{"compound": "K2Y2TeS6", "space_group": "No. 12", "method": "HSE", "theoretical energy band gap [eV]": 3.06}
{"compound": "Zr6PtGe2", "space_group": "No. 189", "method": "r²SCAN", "theoretical energy band gap [eV]": 0.00}
{"compound": "SrAl2O4", "space_group": "No. 5", "method": "HSE", "theoretical energy band gap [eV]": 5.89, "experimental value": "SrAl2O4 (P21): band gap 6.5 eV"}
{"compound": "MgAg6Sn2", "space_group": "P42/mnm", "method": "HSE", "theoretical energy band gap [eV]": 0.00}
{"compound": "Cs2CdU3S8", "space_group": "R3m", "method": "HSE", "theoretical energy band gap [eV]": 2.16}
{"compound": "Sc2RhGe", "space_group": "No. 11", "method": "r²SCAN", "theoretical energy band gap [eV]": 0.00}
{"compound": "IrAl2", "space_group": "Cmcm", "method": "r²SCAN", "theoretical energy band gap [eV]": 0.00}
{"compound": "Cu2FeSbO6", "space_group": "P1", "method": "r²SCAN+U", "theoretical energy band gap [eV]": 0.79}
{"compound": "NaLiHgO2", "space_group": "No. 156", "method": "HSE", "theoretical energy band gap [eV]": 1.43}
{"compound": "MgBe2Br6", "space_group": "C2/c", "method": "HSE", "theoretical energy band gap [eV]": 5.73}
{"compound": "Y4BiP2", "space_group": "Cmcm", "method": "r²SCAN+rVV10", "theoretical energy band gap [eV]": 0.00}
{"compound": "CeCm4O10", "space_group": "I4/mmm", "method": "r²SCAN", "theoretical energy band gap [eV]": 0.00}
{"compound": "C8H5FeNO2S", "space_group": "No. 11", "method": "HSE", "theoretical energy band gap [eV]": 4.08}
{"compound": "Rb2MnSc2Te6", "space_group": "No. 12", "method": "HSE", "theoretical energy band gap [eV]": 0.00}
{"compound": "LiS2", "space_group": "No. 14", "method": "HSE", "theoretical energy band gap [eV]": 2.73}
{"compound": "GaCrRhO6", "space_group": "No. 102", "method": "HSE", "theoretical energy band gap [eV]": 0.37}
{"compound": "α-LiNH2", "space_group": "I-4", "method": "HSE", "theoretical energy band gap [eV]": 4.88}
{"compound": "HgCd4F10", "space_group": "No. 166", "method": "HSE", "theoretical energy band gap [eV]": 4.08}
{"compound": "KNbPdTe3", "space_group": "P21/m", "method": "HSE", "theoretical energy band gap [eV]": 0.00}
{"compound": "Gd5Bi3", "space_group": "P63/mcm", "method": "r²SCAN+rVV10", "theoretical energy band gap [eV]": 0.00}
{"compound": "Ca2MnPt2", "space_group": "No. 71", "method": "r²SCAN", "theoretical energy band gap [eV]": 0.00}
{"compound": "RbNa3Ca4Cl12", "space_group": "No. 204", "method": "HSE", "theoretical energy band gap [eV]": 6.78}
{"compound": "ZnTiSb2O6", "space_group": "No. 6", "method": "HSE", "theoretical energy band gap [eV]": 3.92}
{"compound": "WMoO6", "space_group": "No. 14", "method": "HSE", "theoretical energy band gap [eV]": 1.66}